Simulation summary

r2SCAN predicts that a neutral vacant silver site (Va_Ag) (next to 5 Ag and 7 Cu) in triclinic Ag3Cu4 (P1) (cell size N_atoms = 35) has a N(E) within ~0.4 eV of EF of 0.285 states/eV per atom.

r2SCAN+rVV10 gives neutral hafnium on the iron site (Hf_Fe) (16-fold site) in cubic HfFe5 (F-43m) (24-site supercell, μ_Fe at the Fe-rich limit) (remark: doubtful: it includes the strain energy of another functional's geometry) a formation energy E_f of 0.13 eV.

HSE06 gives substitutional bismuth on the antimony site (Bi_Sb) in orthorhombic Ag2GeSbS4 (Pmn2_1) (1/4 substitution) a N(E) within ~0.4 eV of EF of 0.109 states/eV per atom.

HSE06 predicts that a (11-20)-oriented trigonal LiSrZnF6 surface (P312) (t_film = 5.1 Å) has a N(E) within ~0.2 eV of EF of 0.555 states/eV per atom.

r2SCAN predicts that a (110)-oriented tetragonal Hf3Cu surface (P4/mmm) (t_film = 8.8 Å) has a ⟨dNN⟩ of 2.760 angstrom, a slab thickness between the outermost nuclei of 6.561 angstrom and a smallest interatomic separation of 2.661 angstrom.

r2SCAN predicts that a 2D sheet of IrNi3Se8 has a unit-cell parameter a of 7.022 angstrom and a geometric thickness (center to center of the outermost atoms) of 2.624 angstrom.

r2SCAN+rVV10 gives substitutional vanadium on the tantalum site in L12 TaCo3 (1/8 substitution) (remark: doubtful: it includes the strain energy of another functional's geometry) a substitution energy of 0.42 eV.

PET-OMat-S (machine-learned potential) gives hexagonal Mg3La3IrPd2 (P-62m) a B0 of 63 GPa.

r2SCAN predicts that the (100) surface of Ta2Si (I4/mcm) (12.3 Å film) has a N(E) within ~0.2 eV of EF of 0.723 states/eV per atom.

r2SCAN gives substitutional magnesium on the scandium site (Mg_Sc) (12-fold site) in monoclinic Sc5Pd4Si6 (C2/m) (1/10 substitution) a substitution energy of 1.79 eV.

PBEsol gives substitutional germanium on the chromium site (Ge_Cr) in tetragonal NiCr2Te4 (I4_1/amd) (1/8 substitution) a unit-cell parameter a of 7.717 angstrom, a unit cell dimension c of 10.88 angstrom, an average bond length at the dopant site (6 nearest neighbors) of 2.816 angstrom and a relative change in volume per atom of 0.895 %.

HSE06 gives substitutional tantalum on the tellurium site (Ta_Te) in tetragonal Fr4TeO5 (I4) (1/4 substitution) a unit-cell parameter a of 9.018 angstrom, a unit cell dimension c of 6.455 angstrom, an average bond length at the dopant site (5 nearest neighbors) of 1.932 angstrom and a relative change in volume per atom of 1.222 %.

r2SCAN gives a (010)-oriented orthorhombic TaNbNi surface (Fddd) (t_film = 6.3 Å) a N(E) within ~0.2 eV of EF of 1.129 states/eV per atom.

N12 predicts that neutral interstitial manganese (Mn_i) in stannite CuMn2InSe4 (32-atom cell, μi = μi(pure element)) (remark: doubtful: it includes the strain energy of another functional's geometry) has a formation energy E_f of 1.80 eV.

HSEsol gives a (010)-oriented orthorhombic MnNi5 surface (Cmmm) (t_film = 20.9 Å) a calculated Eg of 0.00 eV.

HSE12s gives the (110) surface of NbNi2Sn (Fm-3m) (10.8 Å film) a calculated Eg of 0.00 eV. When bulk NbNi2Sn (Fm-3m) is measured, the band gap is 0 eV (a metal, no gap).